MnBeS2 in I-42d, no. 122
functional: LAK
directional harmonic mean hole mass ⟨1/m_h*⟩⁻¹: 2.413 m₀
maximum site-projected spin moment: 4.352 μ_B
median ħω of optical transitions: 7.529 eV

AlPt12Cr3 in P4/mmm, no. 123
functional: HSE06 hybrid DFT
theoretical bandgap energy: 0.00 eV

HfMo2 in Fd-3m
functional: rVV10+SOC
V/N: 18.4 Å³/atom
observed: volume = 17.90 Å³/atom (diffraction)

ZnTe (zinc telluride) in P63mc, no. 186, +2% biaxial strain parallel to (0001)
functional: r2SCAN meta-GGA
a: 4.401 angstrom
lattice constant c: 14.02 angstrom
ρ: 5.450 g/cm^3
mean nearest-neighbour distance: 2.654 angstrom
shortest Te–neighbor distance in the first coordination shell: 2.648 angstrom
maximum first-shell bond length around tellurium: 2.680 angstrom
observed: unstrained ZnTe (cubic, F-43m): density = 5.636 g/cm³ (single crystal, 298 K)

InTmTe2 in R-3m, no. 166
functional: HSE06 hybrid DFT
magnetic moment per atom: 0.33 μB per atom

tetragonal silver indium diselenide, uniaxial strain ε = +2.4% along [001]
functional: DFT-LDA
theoretical bandgap energy: 0.00 eV
observed: unstrained AgInSe2 (I-42d): band gap = 1.18 eV

CsPO2 in P3121
functional: TPSS
formation energy: -1.84 eV/atom

BeSe2 in Pnnm, at 2 GPa
functional: r2SCAN-L
V/N: 17.4 Å³/atom

Ni2PdHfSi4 in Pm, no. 6
functional: DFT (PBEsol)
shortest Pd–neighbor distance in the first coordination shell: 2.475 angstrom
maximum first-shell bond length around palladium: 3.073 angstrom

TiNi5Co in I4mm, no. 107
functional: OFR2
remark: doubtful: it includes the strain energy of another functional's geometry
formation energy: -0.05 eV/atom

inverse Heusler GaFeMn2 in F-43m, no. 216
functional: PET-OMat-S (machine-learned potential)
isotropic shear modulus μ (Hill approximation): 76.18 GPa
E_Hill: 199.8 GPa
elastic stiffness coefficient c11: 225.2 GPa
elastic stiffness coefficient c12: 151.7 GPa
elastic stiffness coefficient c44: 123.6 GPa
Poisson's ratio (Voigt–Reuss–Hill average): 0.311

Pd4MnTi3 in P4/mmm, no. 123
functional: r2SCAN meta-GGA
V/N: 14.8 Å³/atom

WSe3O12 in C2, no. 5, uniaxial strain ε = +1% along [001]
functional: r2SCAN meta-GGA
theoretical direct band gap: 0.359 eV

CuAlS2 in P42/m
functional: PET-MAD-S 1.6 (machine-learned potential)
elastic stiffness coefficient c44: 3.74 GPa
Poisson's ratio (Voigt–Reuss–Hill average): 0.271
polycrystalline longitudinal elastic wave velocity v_l: 2.959 km s⁻¹
v_t (polycrystal): 1.658 km s⁻¹
Debye temperature from elastic constants: 191.6 K

GaAgSr2 in R3m, no. 160
functional: PET-OMat-S (machine-learned potential)
isotropic shear modulus μ (Hill approximation): 8.24 GPa
E_Hill: 21.75 GPa
elastic stiffness coefficient c11: 45.83 GPa
elastic stiffness coefficient c12: 21.55 GPa
elastic stiffness coefficient c13: 11.25 GPa
elastic stiffness coefficient c33: 20.59 GPa

Ni5PdFeMn in Amm2, no. 38
functional: r2SCAN meta-GGA
V/N: 11.7 Å³/atom

C20H14N2S6 in P21/c, at 4.5 GPa
functional: r2SCAN+D3(BJ)
lowest ω_opt(Γ) (< 0 if imaginary): 45.59 cm^-1

NbPt in Pnma
functional: PET-OMat-S (machine-learned potential)
isotropic shear modulus μ (Hill approximation): 63.92 GPa
E_Hill: 174.3 GPa
Poisson's ratio (Voigt–Reuss–Hill average): 0.363
polycrystalline longitudinal elastic wave velocity v_l: 4.586 km s⁻¹
v_t (polycrystal): 2.125 km s⁻¹
Debye temperature from elastic constants: 277.7 K

CdCu2SiTe4 in Aem2, no. 39
functional: HSE06 hybrid DFT
lowest ω_opt(Γ) (< 0 if imaginary): 33.36 cm^-1

RhTa in Pm-3m, no. 221, with the lattice vectors of ScRh
functional: PBEsol+SOC
theoretical bandgap energy: 0.00 eV
observed: unstrained RhTa (phase not stated): band gap = 0 eV (a metal, no gap)

AuNaS in P63/mmc, no. 194
functional: PET-MAD-S 1.6 (machine-learned potential)
formation energy: -0.64 eV/atom

CTe2 (carbon ditelluride) in P42/mnm, no. 136, at 0.5 GPa
functional: r2SCAN+D3(BJ)
remark: doubtful
directional harmonic mean hole mass ⟨1/m_h*⟩⁻¹: 0.540 m₀

VNb3Se10 in Pm, no. 6, -1% biaxial strain parallel to (001)
functional: BEEF-vdW
density of states within about 0.4 eV of the Fermi energy: 0.224 states/eV per atom
energy relative to the unstrained structure: 1.441 meV atom⁻¹
average in-plane stress (tensile positive): -0.776 GPa

Cs2LiMnH6 in P-3m1
functional: GW (G0W0@r2SCAN)
theoretical bandgap energy: 2.43 eV

delta-gallium(II) selenide
functional: HSE06+D3
V/N: 25.0 Å³/atom
observed: volume = 24.41 Å³/atom (diffraction)

Zn2CsI5 in C2, no. 5
functional: DFT (PBEsol)
lowest ω_opt(Γ) (< 0 if imaginary): 22.38 cm^-1
average ε_∞: 4.077
mean long-wavelength refractive index: 2.019

Tl2CsOCl in P4/mbm, no. 127
functional: HSE06 hybrid DFT
density of states within about 0.4 eV of the Fermi energy: 0.070 states/eV per atom

ZrYBa2O6 in C2/m, no. 12, +2.25% biaxial strain parallel to (010)
functional: DFT-LDA
theoretical bandgap energy: 0.00 eV

AlAg2AuSc4 in R-3m, no. 166, with the lattice vectors of Sc4AuAg2In
functional: r2SCAN+SOC
density of states within about 0.2 eV of the Fermi energy: 0.713 states/eV per atom

Au3AgO4 in P1, no. 1
functional: DFT (PBEsol)
V/N: 15.6 Å³/atom

AlNi6Fe5 in Immm, no. 71, +1.5% uniaxial deformation along [001], cell otherwise fixed
functional: r2SCAN meta-GGA
density of states within about 0.4 eV of the Fermi energy: 0.594 states/eV per atom
spin polarization ratio near the Fermi energy: -49.58 %
maximum site-projected spin moment: 2.968 μ_B

Mg6MnAs2 in P-62m, P-62m order with 50% unlike pairs
functional: r2SCAN meta-GGA
density of states within about 0.4 eV of the Fermi energy: 0.406 states/eV per atom
spin polarization ratio near the Fermi energy: -62.52 %
maximum site-projected spin moment: 4.032 μ_B